When Hf(CN2)2 (Pbcn) is calculated with HSE06, the calculated direct band gap is 3.79 eV, the mass per unit volume is 3.72 g/cm³ and the energy relative to competing phases is 42 meV atom⁻¹.

We ran HSE06 on CuHgSI (Pna21) and found that its calculated direct band gap is 1.79 eV and its calculated band gap in the presence of spin-orbit coupling is 1.73 eV.

When half-Heusler TiPdSn is calculated with HSE06, the calculated direct band gap is 1.65 eV.

We ran HSE06 on LaRhI (P-3m1) and found that its calculated direct band gap is 0.99 eV.

When ScInS3 (Cmc2_1, orthorhombic) is calculated with HSE06, the calculated direct band gap is 2.74 eV.

When full-Heusler Sr2AuBi is calculated with HSE06, the calculated direct band gap is 0.67 eV.

We ran HSE06 on Cu3VSe2S2 (Cmm2, orthorhombic) and found that its calculated direct band gap is 2.16 eV and its calculated band gap in the presence of spin-orbit coupling is 1.77 eV.

When fergusonite NdNbO4 is calculated with HSE06 (remark: 4f levels left out), the calculated direct band gap is 5.36 eV and the calculated band gap in the presence of spin-orbit coupling is 5.28 eV.

We ran HSE06 on Cu2ZnSiTe2Se2 (C2, monoclinic) and found that its calculated direct band gap is 1.57 eV, its mass per unit volume is 5.43 g/cm³ and its energy relative to competing phases is 19 meV atom⁻¹.

We ran HSE06 on PbSb2Te4 (R-3m, rhombohedral) and found that its calculated direct band gap is 0.46 eV.

We ran HSE06 on orthorhombic Al2Mo3O12 and found that its calculated direct band gap is 5.34 eV.

We ran B3LYP on ordered AgAlSe0.5S1.5 (C2, monoclinic) and found that its calculated direct band gap is 3.16 eV, its calculated band gap in the presence of spin-orbit coupling is 3.09 eV, its mass per unit volume is 3.98 g/cm³ and its energy relative to competing phases is 4 meV atom⁻¹.

When HgIn4P4S (Cm, monoclinic) is calculated with HSE06, the calculated direct band gap is 1.29 eV and the calculated band gap in the presence of spin-orbit coupling is 1.26 eV.

When In2Ga3As3S3 (P31m, trigonal) is calculated with HSE06, the calculated direct band gap is 1.63 eV.

We ran HSE06 on Zn3TeS2 (Fdd2, orthorhombic) and found that its calculated direct band gap is 2.59 eV.

When ordered Mg0.2Zn0.8O (P3m1, trigonal) is calculated with r²SCANh, the calculated direct band gap is 2.36 eV, the mass per unit volume is 5.18 g/cm³ and the energy relative to competing phases is 23 meV atom⁻¹. As measured, Mg0.2Zn0.8O (alloy, Fm-3m) has a smallest direct gap of 4.73 eV (film, abstract says band gap).

We ran HSEsol on SrCaGe (Pnma) and found that its calculated direct band gap is 0.84 eV, its mass per unit volume is 3.71 g/cm³ and its energy relative to competing phases is -30 meV atom⁻¹.

When Ag2GeS3 (Cmc2_1, orthorhombic) is calculated with HSE06, the calculated direct band gap is 1.80 eV. Experimentally, it has a smallest direct gap of 2.13 eV (powder, UV-vis diffuse reflectance).

We ran HSE06 on rhabdophane-type CePO4 and found that its calculated direct band gap is 4.72 eV.

When thortveitite-type Mg2As2O7 is calculated with HSE06, the calculated direct band gap is 5.52 eV.

When Li2Er2B2SeO10 (P2_1/c, monoclinic) is calculated with HSE06 (remark: 4f levels left out), the calculated direct band gap is 4.56 eV.

We ran r2SCAN on ordered In0.5Al0.5N (Pna2_1, orthorhombic) and found that its calculated direct band gap is 2.04 eV. In the lab, In0.5Al0.5N (alloy, wurtzite, P63mc) shows an optical gap of 2.56 eV (film, sputtered on sapphire, degenerate n-type 10^20-10^21 cm-3, Burstein-Moss shifted).

We ran HSE06 on Mn4Ta2O9 (P-3c1) and found that its calculated direct band gap is 4.05 eV and its calculated band gap in the presence of spin-orbit coupling is 4.02 eV. Measurements on it find a band gap of 3.5 eV (powder, UV-vis diffuse reflectance).

We ran HSE06 on Na3MgHP2O8 (P-1, triclinic) and found that its calculated direct band gap is 7.02 eV.

When chalcopyrite LiAlTe2 is calculated with HSE06, the calculated direct band gap is 3.09 eV and the calculated band gap in the presence of spin-orbit coupling is 2.85 eV.

When LiNb2O5 (Cmcm, orthorhombic) is calculated with r²SCANh, the calculated direct band gap is 0.72 eV, the calculated band gap in the presence of spin-orbit coupling is 0.66 eV, the mass per unit volume is 4.54 g/cm³ and the energy relative to competing phases is 53 meV atom⁻¹.

When CaLaAlO4 (I4mm) is calculated with HSE06, the calculated direct band gap is 4.93 eV and the calculated band gap in the presence of spin-orbit coupling is 4.48 eV.

We ran HSE06 on K2TlGdI6 (R3) and found that its calculated direct band gap is 3.91 eV and its calculated band gap in the presence of spin-orbit coupling is 3.53 eV.

We ran HSE06 on BiRhS (P2_13, cubic) and found that its calculated direct band gap is 1.32 eV.

When YMoB4 (Pbam, orthorhombic) is calculated with r2SCAN, the calculated direct band gap is 0.46 eV. When it is measured, the band gap is 0.28 eV (resistivity vs temperature).

When Ba3NbO6 (P1, triclinic) is calculated with HSE06, the calculated direct band gap is 2.45 eV.

When CuIn2AsTe2 (I-4m2, tetragonal) is calculated with HSE06, the calculated direct band gap is 0.60 eV, the mass per unit volume is 5.78 g/cm³ and the energy relative to competing phases is 3 meV atom⁻¹.